{"formula": "PbSiGe₂", "sg": "No. 25", "case": "[100] axis strained uniaxially by +0.8%", "xc": "PET-MAD-S 1.6 (machine-learned potential)", "volume [Å³/atom]": 26.6}
{"formula": "PtIrSi2", "sg": "Pmn21", "xc": "DFT (PBEsol)", "volume [Å³/atom]": 14.5}
{"formula": "Pb₃Se₂Te", "sg": "No. 15", "case": "(100) biaxial strain, ε = -0.8%", "xc": "DFT (PBE)", "volume [Å³/atom]": 31.6}
{"formula": "Fe₃Co₄", "sg": "No. 166", "case": "[112̄0] axis strained uniaxially by +0.8%", "xc": "SevenNet-0 (machine-learned potential)", "volume [Å³/atom]": 11.3}
{"formula": "InAl₅Sb₆", "sg": "No. 21", "case": "[100] axis strained uniaxially by +2.4%", "xc": "DFT (PBEsol)", "volume [Å³/atom]": 30.4}
{"formula": "LaInGa", "sg": "No. 187", "xc": "SevenNet-0 (machine-learned potential)", "volume [Å³/atom]": 26.9}
{"formula": "YLuSi₂O₇", "sg": "No. 5", "xc": "SevenNet-0 (machine-learned potential)", "volume [Å³/atom]": 13.1}
{"formula": "dinickel germanide", "sg": "No. 194", "xc": "DFT (PBEsol)", "volume [Å³/atom]": 11.4}
{"formula": "ordered W₀.₇₅Mo₀.₂₅Se₁.₂₅Te₀.₇₅", "sg": "No. 156", "case": "(0001) biaxial strain, ε = -0.5%", "xc": "rev-vdW-DF2", "volume [Å³/atom]": 22.2}
{"formula": "zinc(II) oxide", "sg": "No. 216", "xc": "optB88-vdW+U", "volume [Å³/atom]": 11.1, "expt.": "ZnO (P63mc): volume 11.90 Å³/atom (293 K, diffraction)"}
{"formula": "Tl2Ga2SeTe3", "sg": "Fmm2", "case": "-0.75% uniaxial strain along [100]", "xc": "DFT (PBEsol)", "volume [Å³/atom]": 28.3}
{"formula": "PbBiFeTiO₆", "sg": "No. 44", "case": "(001) biaxial strain, ε = +3%", "xc": "r2SCAN meta-GGA", "volume [Å³/atom]": 13.3}
{"formula": "YSc6N7", "sg": "R-3m", "case": "-0.5% biaxial strain in the (0001) plane", "xc": "DFT (PBEsol)", "volume [Å³/atom]": 11.5}
{"formula": "MgVAsO₆", "sg": "No. 8", "case": "at 3 GPa", "xc": "optB88-vdW", "volume [Å³/atom]": 11.0}
{"formula": "iron monoboride", "sg": "No. 141", "xc": "MACE-MPA-0 (machine-learned potential)", "volume [Å³/atom]": 7.8, "expt.": "FeB (Pnma): volume 8.23 Å³/atom (300 K, diffraction)"}
{"formula": "Ga₅InN₆", "sg": "No. 156", "case": "(0001) biaxial strain, ε = +0.5%", "xc": "r2SCAN meta-GGA", "volume [Å³/atom]": 12.1}
{"formula": "Ca2Mg4SbBi3", "sg": "P3m1", "xc": "DFT (PBEsol)", "volume [Å³/atom]": 29.1}
{"formula": "ordered CdSe₀.₅Te₀.₅", "sg": "No. 115", "xc": "DFT (PBEsol)", "volume [Å³/atom]": 30.9}
{"formula": "TiPtS₂Se₂", "sg": "No. 164", "case": "(0001) biaxial strain, ε = +3%", "xc": "rev-vdW-DF2", "volume [Å³/atom]": 20.9}
{"formula": "ordered W₀.₅Mo₀.₅Se₂", "sg": "No. 187", "case": "(0001) biaxial strain, ε = +0.8%", "xc": "GFN1-xTB (tight binding)", "remark": "doubtful: it relaxed to a cell whose proportions differ from the given one's by over 8%", "volume [Å³/atom]": 19.6}
{"formula": "ordered Cd₀.₅Zn₀.₅Te", "sg": "No. 156", "case": "[112̄0] axis strained uniaxially by -1%", "xc": "rev-vdW-DF2", "volume [Å³/atom]": 32.7}
{"formula": "15R-zinc sulphide", "case": "[11̄00] axis strained uniaxially by -1%", "xc": "SevenNet-0 (machine-learned potential)", "volume [Å³/atom]": 20.2, "expt.": "unstrained ZnS (15-layer polytype, R3m): volume 19.85 Å³/atom (diffraction)"}
{"formula": "BaPb₂As₂O₈", "sg": "No. 1", "case": "(010) biaxial strain, ε = +2%", "xc": "DFT (PBE)", "volume [Å³/atom]": 16.8}
{"formula": "15R-silicon carbide", "xc": "PET-OMAD-S (machine-learned potential)", "volume [Å³/atom]": 10.4, "expt.": "SiC (P3m1): volume 10.33 Å³/atom (diffraction)"}